We ran r2SCAN+U on Ti2MnCaO6 [#146] and found that its magnetization M is 0.0 μB per atom.
We ran G0W0@r2SCAN (with r2SCAN's spin-orbit coupling added) on IrS4 [#11] and found that its calculated minimum direct band gap (G0W0+SOC) is 1.71 eV and its calculated Eg,dir − Eg (G0W0+SOC) is 0.16 eV.
We ran r2SCANh on Sn3Ti4MnY8O28 [#10] and found that its calculated band-gap energy is 3.6 eV.
In the lab, Bi2TeSe2 (alloy, R-3m) shows a band gap of 0.25 eV (ARPES at 10-80 K). When skippenite (Bi2TeSe2) [R-3m] is calculated with HSE06, the calculated band-gap energy is 1.0 eV.
We ran r2SCAN+rVV10 on Ag2PbO2 [C2/c] and found that its magnetization M is 0.0 μB per atom.
When a (110)-oriented In5As3Se3 surface [#25] is calculated with r2SCAN+rVV10, the E_surf is 0.7 J m-2.
We ran r2SCAN on GaNi3Mn [#65] and found that its elastic shear modulus is 82 GPa and its Young's modulus (Y) is 212 GPa.
When the (201) surface of Zr2WSi2 [P4/mbm] is calculated with r2SCAN, the E_surf is 2.2 J m-2.
When Ca2PtTiO6 [P21/c] is calculated with r2SCAN, the magnetization M is 0.0 μB per atom.
We ran r2SCAN on the I interstitial in NiBaGe [#62] and found that its binding energy for single-I insertion is -0.63 eV, its excess volume of the cell with one added I atom over the pristine cell is 47.1 Å³ and its net cell magnetic moment change ΔM for one added I atom is 0.00 μ_B.
When NbGeSb [#129] is calculated with LDA, the formation enthalpy is -0.4 eV/atom.
When Bi2Tl5Cs [#71] is calculated with r2SCAN, the magnetization M is 0.0 μB per atom.